According to GGA-PBE, TbRhSi$_{3}$ (space group I4mm) has an atomic volume of 17.1 A^3/atom. At the PET-OMat-S (machine-learned potential) level, BaMnSb2 (space group I4/mmm) (at 1.5 GPa) shows an atomic volume of 29.2 A^3/atom. Measurements on BaMnSb2 (I4/mmm) at ambient pressure find a volume of 31.22 Å³/atom (diffraction). According to rev-vdW-DF2, Sn$_{2}$ZnSe$_{3}$ (space group I4/mmm) has an atomic volume of 25.2 A^3/atom. According to PET-MAD-S 1.6 (machine-learned potential), MnP-type WP (space group Pnma) has an atomic volume of 14.5 A^3/atom. Measurements on it find a volume of 14.39 Å³/atom (diffraction). According to PET-OMat-S (machine-learned potential), HfV3Si4 (space group Pm) has an atomic volume of 14.2 A^3/atom. At the r2SCAN+rVV10 level, VOCl$_{3}$ (space group P4$_{2}$/mnm) (at 1.5 GPa) shows an atomic volume of 18.8 A^3/atom. At the PBE+D3(BJ) level, ordered Sb$_{2}$Se$_{0.5}$Te$_{2.5}$ (space group P1) (remark: doubtful: it relaxed to a cell whose proportions differ from the given one's by over 8%) shows an atomic volume of 30.6 A^3/atom. According to GGA-PBEsol, Ce2GaSb4As (space group I4mm) has an atomic volume of 23.7 A^3/atom. According to SevenNet-0 (machine-learned potential), Ga$_{2}$GeSiO$_{7}$ (space group Cm) has an atomic volume of 11.5 A^3/atom. At the WC level, stishovite (SiO$_{2}$) shows an atomic volume of 8.0 A^3/atom. Experiment gives SiO2 (P42/mnm) a volume of 7.75 Å³/atom (diffraction). At the PET-MAD-S 1.6 (machine-learned potential) level, MgPb$_{2}$Sn$_{3}$S$_{6}$ (space group P4/mmm) shows an atomic volume of 24.6 A^3/atom. At the GGA-PBE level, MnRu$_{3}$ (space group Pmmm) shows an atomic volume of 13.3 A^3/atom. According to SevenNet-0 (machine-learned potential), Sc2InGaO6 (space group P1) (P1 order with 57% unlike pairs) has an atomic volume of 12.4 A^3/atom. According to r²SCAN, zinc-blende CdTe (space group F-43m) (-3% biaxial strain in the (001) plane) has an atomic volume of 34.2 A^3/atom. In the lab, unstrained CdTe (F-43m) shows a volume of 34.01 Å³/atom (diffraction). At the PBE+U level, manganite (HMnO$_{2}$) (at 4 GPa) shows an atomic volume of 8.4 A^3/atom. Experimentally, HMnO2 (P21/c) at ambient pressure has a volume of 8.45 Å³/atom (diffraction). According to GGA-PBE, Ni$_{4}$N (space group R$\bar{3}$m) has an atomic volume of 10.1 A^3/atom. According to GGA-PBEsol, LiNbS$_{3}$ (space group R3c) has an atomic volume of 18.7 A^3/atom. According to PET-OMAD-S (machine-learned potential), LaRh$_{2}$As$_{2}$ (space group P4/nmm) (-0.75% (001) biaxial strain) has an atomic volume of 18.1 A^3/atom. According to DFT-LDA, Sb$_{2}$AlP$_{3}$ (space group P$\bar{3}$m1) has an atomic volume of 19.4 A^3/atom. At the optB88-vdW level, ordered MoSe$_{1.5}$Te$_{0.5}$ (space group P3m1) shows an atomic volume of 22.8 A^3/atom. According to GGA-PBE, BaSrHf2O6 (space group P4/mmm) (at 12 GPa) has an atomic volume of 13.5 A^3/atom. At the GGA-PBEsol level, Co$_{5}$PtNi$_{4}$ (space group P3m1) shows an atomic volume of 11.1 A^3/atom. According to r²SCAN, HfZrSi2O8 (space group C2/m) has an atomic volume of 12.7 A^3/atom. According to GGA-PBE, Ru$_{2}$IrCuAl$_{4}$ (space group Pmmm) has an atomic volume of 13.5 A^3/atom. According to PET-MAD-S 1.6 (machine-learned potential), antiperovskite La$_{3}$AlC (+1.5% (001) biaxial strain) has an atomic volume of 28.3 A^3/atom. According to DFT-LDA, TaMoS$_{2}$Te$_{2}$ (space group P$\bar{6}$m2) has an atomic volume of 20.8 A^3/atom. According to MACE-MPA-0 (machine-learned potential), YSiGeNbO$_{8}$ (space group I$\bar{4}$m2) has an atomic volume of 12.0 A^3/atom. At the GGA-PBEsol level, BaIn$_{2}$Al$_{2}$ (space group Imm2) (+3.6% (001) biaxial strain) shows an atomic volume of 26.8 A^3/atom. According to GGA-PBE, cubic ZrN has an atomic volume of 12.3 A^3/atom. In experiments on it, the volume is 11.99 Å³/atom (diffraction). According to PET-OMat-S (machine-learned potential), Fe8Co7Ni (space group P4/mmm) (-1% biaxial strain in the (001) plane) has an atomic volume of 11.4 A^3/atom. At the PET-OMat-S+D3(BJ) (machine-learned potential) level, In$_{2}$GaSb$_{3}$ (space group Cc) (-1% (010) biaxial strain) shows an atomic volume of 32.4 A^3/atom. At the PBE+D3(BJ) level, ordered In$_{0.5}$Ga$_{0.5}$S (space group P$\bar{6}$m2) (+3% (0001) biaxial strain) shows an atomic volume of 24.8 A^3/atom.